DFT results

A15 Cr3Pt
functional: PBEsol
a-axis lattice constant: 4.617 Å
ρ: 11.85 g cm⁻³
mean nearest-neighbor separation: 2.376 Å
mean bond length at the Pt site for 12-fold coordination: 2.581 Å
lab value: a = 4.706 Å (diffraction)

InCu5 (P-3m1)
functional: r2SCAN
a-axis lattice constant: 2.752 Å
unit-cell parameter c: 12.46 Å
ρ: 8.790 g cm⁻³
mean nearest-neighbor separation: 2.545 Å
mean bond length at the Cu site for 12-fold coordination: 2.662 Å

rock-salt CdTe (Fm-3m)
functional: r2SCAN
a-axis lattice constant: 6.084 Å
ρ: 7.078 g cm⁻³
mean nearest-neighbor separation: 3.042 Å
mean bond length at the Cd site for 6-fold coordination: 3.042 Å
lab value: CdTe (F-43m): density 5.86 g/cm³ (300 K)

Mg2Cd2SSe3 (Cm)
functional: HSE06
a-axis lattice constant: 15.59 Å
lattice parameter b: 4.233 Å
unit-cell parameter c: 7.333 Å
ρ: 4.219 g cm⁻³
mean nearest-neighbor separation: 2.554 Å
∠(a, c) of the conventional cell: 118.1 degrees

Sr2In2Sn3 (C2/m)
functional: r2SCAN
a-axis lattice constant: 12.34 Å
lattice parameter b: 4.636 Å
unit-cell parameter c: 7.792 Å
ρ: 5.938 g cm⁻³
mean nearest-neighbor separation: 3.150 Å
∠(a, c) of the conventional cell: 107.2 degrees

Sc4IrNi2Zn (R-3m)
functional: r2SCAN
a-axis lattice constant: 4.541 Å
unit-cell parameter c: 22.38 Å
ρ: 6.914 g cm⁻³
mean nearest-neighbor separation: 2.750 Å
mean bond length at the Sc site for 14-fold coordination: 2.972 Å

CoNiInBi (Pmn2_1)
functional: r2SCAN
a-axis lattice constant: 3.977 Å
lattice parameter b: 5.163 Å
unit-cell parameter c: 6.973 Å
ρ: 10.24 g cm⁻³
mean nearest-neighbor separation: 2.578 Å
mean bond length at the Bi site for 6-fold coordination: 2.657 Å

CoCu3 (I4/mmm)
functional: r2SCAN
a-axis lattice constant: 3.610 Å
unit-cell parameter c: 7.076 Å
ρ: 8.987 g cm⁻³
mean nearest-neighbor separation: 2.527 Å
mean bond length at the Cu site for 12-fold coordination: 2.536 Å